DFT results

## ThO(CO$_3$) [P$\bar{6}$2c], (10$\bar{1}$0) slab
r²SCAN+rVV10 results
ionization potential: 6.01 eV

## Mg$_2$Ta$_2$Ru$_3$ [I4/mmm]
DFT-r2SCAN results
magnetic moment per atom: 0.00 μ_B/atom

## NH$_4$Cu$_2$Mg$_2$Cl$_7$ [Pc]
DFT-r2SCAN results
volume: 18.7 Å³/atom

## CsHgBr$_2$Cl(101) surface [P4/mmm]
DFT-r2SCAN results
remark: on (101), O next to Hg, H to Cl
H$_2$O dissociation barrier relative to the adsorbed molecule at the r2SCAN level: 1.11 eV
kinetic barrier to dissociative adsorption of H$_2$O gas with the r2SCAN meta-GGA: 0.67 eV
r2SCAN final-state (FS) energy of H$_2$O split into neighbouring adsorbates: 0.64 eV
energy of the H$_2$O dissociation transition state with the r2SCAN functional: 0.67 eV

## CaMg$_2$F$_6$(10$\bar{1}$) surface [C2/m]
DFT-r2SCAN results
surface energy: 0.58 J/m²

## chalcopyrite AgAlSe$_2$
DFT-r2SCAN results
E$_b$ (hydrogenic donor): 33.25 meV
hydrogenic donor radius: 25.7 angstrom
total (electronic + ionic) dielectric constant ε$_0$ for screening of a point charge: 8.4

## Rb$_2$SrTi$_2$O$_6$ [I4/mmm]
DFT-r2SCAN results
crystal density: 4.44 g/cc
signed distance to the hull of all other phases (positive above): 62 meV atom⁻¹
E$_{coh}$: 5.64 eV per atom

## KGdO$_2$ [R$\bar{3}$m]
DFT-r2SCAN results
magnetic moment per atom: 0.00 μ_B/atom

## Fe$_2$O$_3$ [C2/m]
r²SCAN+U results
site magnetic moment (max.): 3.96 μ_B
magnetisation μ$_{0M}$: 0.53 T
energy of the lowest non-ferromagnetic order relative to the ferromagnetic state: -271 meV per magnetic atom
observed: Fe2O3 (α, corundum, R-3c): ordered moment 5 μB (for Fe, approximate, neutron diffraction); Fe2O3 (γ, Fd-3m): saturation magnetisation 0.5 T (powder, acicular recording particles, rounded value)

## CoFeN$_2$ [I$\bar{4}$2d], Cu in dilute solid solution
DFT-r2SCAN results
enthalpy of solution of Cu: 0.88 eV
heat of solution of copper at its solubility limit: 0.88 eV
ΔV$_{rel}$(Cu): -0.5 Å3
excess of the dissolution enthalpy at saturation over its element-referenced value: 0.00 eV

## Cu$_2$CdSiS$_4$ [I$\bar{4}$2m]
DFT-HSE06 results
computed minimum direct band gap: 2.31 eV
computed E$_g$ (with SOC): 2.29 eV
observed: Cu2CdSiS4 (orthorhombic, Pmn21): band gap 2.45 eV

## LiPtRhO4 [P21/m]
DFT-r2SCAN results
crystal density: 7.71 g/cc
signed distance to the hull of all other phases (positive above): 11 meV atom⁻¹
E$_{coh}$: 4.56 eV per atom

## CaCuBi [P63/mmc]
r²SCAN+rVV10 results
volume: 24.4 Å³/atom

## Zn2GaVN4 [Pbca]
DFT-r2SCAN results
magnetic moment per atom: 0.00 μ_B/atom

## Sr$_5$Pt$_2$CuAgSb$_4$Cl$_2$ [P2/m]
r²SCAN+rVV10 results
shear modulus G: 26 GPa
Young's modulus (Y): 66 GPa

## CdZn$_2$Sn$_3$N$_6$ [C2]
r²SCAN+rVV10 results
computed band gap E$_g$: 0.21 eV

## V$_2$SiO$_4$ [Imma]
DFT-r2SCAN results
crystal density: 4.61 g/cc
signed distance to the hull of all other phases (positive above): 15 meV atom⁻¹
E$_{coh}$: 6.21 eV per atom

## MgMo2O4 [Fd-3m], neutral Mo vacancy, Mo-rich
r²SCAN+U results
defect formation enthalpy ΔH$_f$: 2.74 eV

## ordered In$_{0.2}$Al$_{0.8}$N [Pna2$_1$]
DFT-HSE06 results
computed minimum direct band gap: 4.22 eV
computed E$_g$ (with SOC): 4.22 eV
crystal density: 4.33 g/cc
signed distance to the hull of all other phases (positive above): 33 meV atom⁻¹
observed: In0.2Al0.8N (alloy, P63mc): band gap 4.24 eV (film, along c, 300 K, spectroscopic ellipsometry)

## SrMg$_2$Al$_2$N$_4$(100) surface [P4/m]
DFT-r2SCAN results
surface energy: 1.55 J/m²

## tetra-auricupride (CuAu), (101) slab
the study of adsorption in HSE06+D4 (starting from r²SCAN's structures) results
HSE06+D4 adsorption energy of oxygen: 1.98 eV
adsorption energy E$_{ads}$ of OH calculated using HSE06 with the D4 dispersion correction: 0.60 eV
ΔΔE_ads(O − OH) with the D4-corrected HSE06 hybrid functional: 1.38 eV

## Ni$_5$Zn$_3$Al$_2$ [C2/m]
DFT-r2SCAN results
volume: 11.7 Å³/atom

## ThCoC$_2$(111) surface [Amm2]
RPBE results
E$_{ad}$ of C using RPBE: 2.26 eV
*CH$_3$ adsorption energy ΔE from RPBE: -0.13 eV
difference in adsorption energy (C minus CH$_3$) calculated with the RPBE functional: 2.39 eV

## CaBe$_{31}$Te$_{32}$ [P$\bar{4}$3m]
DFT-r2SCAN results
E$_{form}$: -0.47 eV per atom